{"compound": "Mn₂SnPb₃", "space_group": "No. 42", "system": "-1.2% biaxial strain in the (001) plane", "method": "PET-OMat-S (machine-learned potential)", "volume [Å³/atom]": 22.6}
{"compound": "Y₃B", "space_group": "No. 166", "method": "PET-OMat-S (machine-learned potential)", "lowest optical phonon at the zone centre (negative if imaginary) [cm⁻¹]": 38.63}
{"compound": "La₂Y₄Au₄ZnAgIn₆", "space_group": "No. 44", "method": "r2SCAN", "formation energy [eV/atom]": -0.76}
{"compound": "CrFePt₆", "space_group": "No. 123", "method": "LDA (VWN)", "net magnetic moment [μB/atom]": 0.85}
{"compound": "Hg₂ZnSTe₂", "space_group": "No. 119", "method": "Stillinger-Weber (force field)", "lowest optical phonon at the zone centre (negative if imaginary) [cm⁻¹]": 52.17}
{"compound": "wolframite-type MgMoO₄", "space_group": "No. 13", "method": "DD-r2SCANH", "calculated band gap [eV]": 4.57, "experiment": "MgMoO4 (C2/m): optical gap 4.97 eV (the energy at which the edge's Urbach tails converge, from 100 to 500 K, by optical absorption, on a single crystal)"}
{"compound": "Cu2NiSn", "space_group": "P4/nmm", "method": "PET-OMat-S (machine-learned potential)", "bulk modulus [GPa]": 127}
{"compound": "moissanite-6H (SiC)", "method": "GFN1-xTB (tight binding)", "mean electron effective mass [m_e]": 0.61, "experiment": "electron mass 0.69 m_e (6H)"}
{"compound": "ZrGa", "space_group": "Cmcm", "method": "r2SCAN", "density [g/cm³]": 6.946, "mean distance to the nearest neighbour [Å]": 2.672, "lattice constant a [Å]": 3.941, "lattice constant b [Å]": 10.21, "lattice constant c [Å]": 3.824, "mean distance from the Ga site to its 9 nearest neighbours [Å]": 2.797}
{"compound": "C₁₈H₁₂ClN₃O₃", "space_group": "No. 2", "system": "at 2 GPa", "method": "rVV10", "lattice constant a [Å]": 5.429, "lattice constant b [Å]": 7.042, "lattice constant c [Å]": 17.76, "density [g/cm³]": 1.771, "mean distance to the nearest neighbour [Å]": 1.204, "shortest distance from Cl to its first shell of neighbours [Å]": 1.760, "experiment": "C18H12ClN3O3 (P-1): a = 5.882, b = 7.542, c = 18.054 Å (single crystal, 293 K, single-crystal X-ray diffraction, on the paper's own axes)"}
{"compound": "TiMnIrNi", "space_group": "No. 131", "method": "PBEsol+DMFT", "largest lasting moment of a d shell in the paramagnet [μB]": 3.232, "largest instantaneous moment of a d shell [μB]": 3.465}
{"compound": "Al2NP", "space_group": "R3m", "system": "at 4 GPa", "method": "PBEsol", "calculated band gap [eV]": 0.00}
{"compound": "Cs₂AgBiBr₆ double perovskite", "system": "at 3 GPa", "method": "LDA", "volume [Å³/atom]": 30.9}
{"compound": "FePSe", "space_group": "P21/c", "system": "+1.5% uniaxial strain along [001], other dimensions held", "method": "GAM", "remark": "doubtful: the gap is so narrow that the bands may be inverted", "hole mass (harmonic mean over directions) [m_e]": 0.924}
{"compound": "ScNi₂", "space_group": "No. 227", "system": "at 10 GPa", "method": "r2SCAN", "calculated band gap [eV]": 0.00}
{"compound": "Rb₂PbHfSe₄", "space_group": "No. 10", "system": "on the lattice of K2PbHfSe4", "method": "r2SCAN", "elastic Debye temperature [K]": 223.1}
{"compound": "MnMoIr₆", "space_group": "No. 187", "system": "spins 120° spiral", "method": "rev-vdW-DF2", "net magnetic moment [μB/atom]": 0.00}
{"compound": "MnFe₃PtNi", "space_group": "No. 25", "method": "PET-OMat-S (machine-learned potential)", "shear modulus (Hill average) [GPa]": 108.1, "Young's modulus (Hill average) [GPa]": 253.3, "Poisson's ratio (Hill average)": 0.171, "longitudinal speed of sound in a polycrystal [km/s]": 4.909, "transverse speed of sound in a polycrystal [km/s]": 3.092, "elastic Debye temperature [K]": 446.9}
{"compound": "URh₂Ge₂", "space_group": "No. 129", "method": "PBEsol", "remark": "not the ground state", "net magnetic moment [μB/atom]": 0.39}
{"compound": "wurtzite InSb", "space_group": "P63mc", "system": "+1.12% shear strain between [11-20] and [0001]", "method": "r2SCAN", "energy relative to the unstrained cell [meV/atom]": 0.222, "shear stress [GPa]": 0.186}
{"compound": "Al₂SSe₂", "space_group": "No. 109", "system": "at 1 GPa", "method": "TM", "volume [Å³/atom]": 25.5}
{"compound": "WC", "space_group": "No. 141", "system": "on the lattice of WB", "method": "PBEsol", "calculated band gap [eV]": 0.00, "experiment": "unstrained WC (P-6m2): band gap 0 eV (a metal, no gap)"}
{"compound": "CaLa₂O₄", "space_group": "No. 227", "method": "r2SCAN", "volume [Å³/atom]": 18.6}
{"compound": "RbHg₂AlTe₄", "space_group": "No. 23", "method": "r2SCAN", "mean electron effective mass [m_e]": 0.24}
{"compound": "Ge₂SiN₄", "space_group": "No. 122", "system": "-2% uniaxial strain along [001]", "method": "HSE06", "lattice constant a [Å]": 6.755, "lattice constant c [Å]": 6.459, "density [g/cm³]": 5.170, "mean distance to the nearest neighbour [Å]": 1.762, "shortest distance from Ge to its first shell of neighbours [Å]": 1.837, "longest distance from Ge to its first shell of neighbours [Å]": 1.841}
{"compound": "Ta₂CrRu", "space_group": "No. 123", "method": "HSE06", "remark": "without LO-TO splitting", "highest zone-center phonon frequency [cm-1]": 319}
{"compound": "TiSe₂", "space_group": "No. 194", "method": "r2SCAN+rVV10", "volume [Å³/atom]": 22.5, "experiment": "TiSe2 (P-3m1): volume 21.80 Å³/atom (diffraction)"}
{"compound": "TiIr", "space_group": "P4/mmm", "method": "PBEsol", "formation energy [eV/atom]": -0.86}
{"compound": "Ti₃Mo₅", "space_group": "No. 44", "method": "EAM (force field)", "remark": "without LO-TO splitting", "highest zone-center phonon frequency [cm-1]": 315}
{"compound": "Tm₂O₂S", "space_group": "No. 164", "method": "PBEsol+SOC", "density of states within about 0.2 eV of the Fermi level [states/eV per atom]": 2.686, "largest spin moment on one atom [μB]": 1.597, "largest orbital moment on one atom, in size [μB]": 2.616}
{"compound": "Ti2IrAl5", "space_group": "C2/m", "method": "HISS", "volume [Å³/atom]": 15.1}
{"compound": "CoNiV₂Sb₄", "space_group": "No. 149", "method": "r2SCAN", "net magnetic moment [μB/atom]": 0.71}